First-principles data

When GaBPSb in P3m1 (biaxially strained by +1% in the (0001) plane) is calculated with B3PW91, the calculated smallest direct gap is 1.867 eV.
We ran PBEsol on MoP in P-6m2 (+1.5% biaxial strain in the (10-10) plane) and found that its density of states within about 0.2 eV of the Fermi level is 0.387 states/eV per atom, its mean Fermi velocity is 6.275 10⁵ m/s, its Drude plasma energy (mean over directions) is 5.488 eV, its resistivity times mean free path, ρλ (mean over directions) is 11.14 10⁻¹⁶ Ω m², its energy relative to the unstrained cell is 9.393 meV/atom and its mean in-plane stress, positive in tension is 6.952 GPa.
We ran PET-OMat-S (machine-learned potential) on Ga2V in P6/mmm and found that its volume is 15 Å³/atom.
When half-Heusler SnNiHf (at 4 gigapascals) is calculated with PBEsol (remark: without LO-TO splitting), the highest zone-center phonon is 242 cm-1.
When LiF is calculated with PBE, the calculated band gap is 8.8 eV. When LiF (Fm-3m) is measured, the band gap is 13.7 eV (single crystal, direct).
We ran PBEsol on TlAgSe2 in I-42d and found that its elastic constant C44 is 19.00 GPa, its Poisson's ratio (Hill average) is 0.381, its longitudinal speed of sound in a polycrystal is 3.120 km/s, its transverse speed of sound in a polycrystal is 1.366 km/s and its elastic Debye temperature is 150.5 K.
We ran PET-OMAD-S (machine-learned potential) on TaW3 in Cmmm and found that its formation energy is 0.0 eV/atom.
When HgCd2S3 in Imm2 is calculated with GLLB-SC, the calculated smallest direct gap is 1.498 eV.
We ran PET-OMAD-S (machine-learned potential) on TiSi2C3 in I-4m2 (biaxially strained by +1% in the (001) plane) and found that its mean lattice thermal conductivity at 300 K is 113.0 W/(m K), its lattice thermal conductivity across the c axis at 300 K is 137.8 W/(m K) and its mean lattice thermal conductivity at 300 K with a single isotope of each element is 125.8 W/(m K).
We ran WC on LuNi2Sn in Fm-3m (on the lattice of LiNi2Sn) and found that its magnetic moment is 0.0 μB/atom.
When Al is calculated with PBEsol, the elastic constant C44 is 39.72 GPa, the Poisson's ratio (Hill average) is 0.313, the longitudinal speed of sound in a polycrystal is 6.855 km/s, the transverse speed of sound in a polycrystal is 3.576 km/s and the elastic Debye temperature is 470.9 K. In experiments on Al (Fm-3m), the C44 is 28.5 GPa (fcc), the Poisson's ratio is 0.345 (isotropic), the longitudinal speed of sound is 6.42 km/s (298 K), the transverse speed of sound is 3.08 km/s (293 K, isotropic solid) and the Debye temperature is 408 K (single crystal, from elastic constants, from literature single-crystal elastic constants).
We ran PBEsol on Au3Ta in Fm-3m and found that its calculated band gap is 0.0 eV.